DFT results

Ru2GaAl (space group Fm-3m) by DFT (LDA) (remark: without LO-TO splitting) => highest optical phonon frequency at Γ 328 1/cm
monoclinic phosphorus (space group P2/m), uniaxial [010] strain of -0.5% by rVV10 (remark: without LO-TO splitting) => highest optical phonon frequency at Γ 452 1/cm; vs experimental value: unstrained P (orthorhombic A17 black phosphorus, Cmce): highest zone-centre phonon 467 cm⁻¹ (Raman)
LiGeN (space group P63mc) by DFT-PBEsol (remark: without LO-TO splitting) => highest optical phonon frequency at Γ 636 1/cm
half-Heusler MgPtSb (space group F-43m), -0.5% biaxial strain in the (110) plane by DFT-PBEsol (remark: without LO-TO splitting) => highest optical phonon frequency at Γ 245 1/cm
Mg6AgGa (space group I4/mmm) by DFT-PBEsol (remark: without LO-TO splitting) => highest optical phonon frequency at Γ 243 1/cm
orthorhombic CsBi2F7 (space group Cmmm), uniaxial [001] strain of +0.75% by DFT-PBEsol (remark: without LO-TO splitting) => highest optical phonon frequency at Γ 445 1/cm
monoclinic RbPBr6 (space group C2/m), +3% equibiaxial strain in (001), other strain components zero by DFT-r2SCAN (remark: without LO-TO splitting) => highest optical phonon frequency at Γ 346 1/cm
HfTa2N (space group P4/nmm) by DFT-r2SCAN (remark: without LO-TO splitting) => highest optical phonon frequency at Γ 555 1/cm
trigonal Pb2MgS3 (space group P-3m1) by DFT-PBEsol (remark: without LO-TO splitting) => highest optical phonon frequency at Γ 279 1/cm
tetragonal ZrCuGa2 (space group P4/mmm), at 1.5 gigapascals by DFT-PBEsol (remark: without LO-TO splitting) => highest optical phonon frequency at Γ 260 1/cm
monoclinic InGa2SbAs2 (space group Cm) by PET-OMAD-S (machine-learned potential) (remark: without LO-TO splitting) => highest optical phonon frequency at Γ 250 1/cm
SrH2GeO2BrCl (space group Cm) by DFT-PBEsol (remark: without LO-TO splitting) => highest optical phonon frequency at Γ 3531 1/cm
W4S5Se3 (space group P3m1), at 1 GPa by CHGNet 0.3.0+D3(BJ) (machine-learned potential) (remark: without LO-TO splitting) => highest optical phonon frequency at Γ 435 1/cm
tetragonal ordered Zr0.5Ti0.5NiGe2 (space group P4mm), at 15 gigapascals by DFT-PBEsol (remark: without LO-TO splitting) => highest optical phonon frequency at Γ 318 1/cm
tetragonal Tl2HSBr (space group P4mm) by DFT-r2SCAN (remark: without LO-TO splitting) => highest optical phonon frequency at Γ 2647 1/cm
NaCaLaBr6 (space group P3) by HISS (remark: without LO-TO splitting) => highest optical phonon frequency at Γ 151 1/cm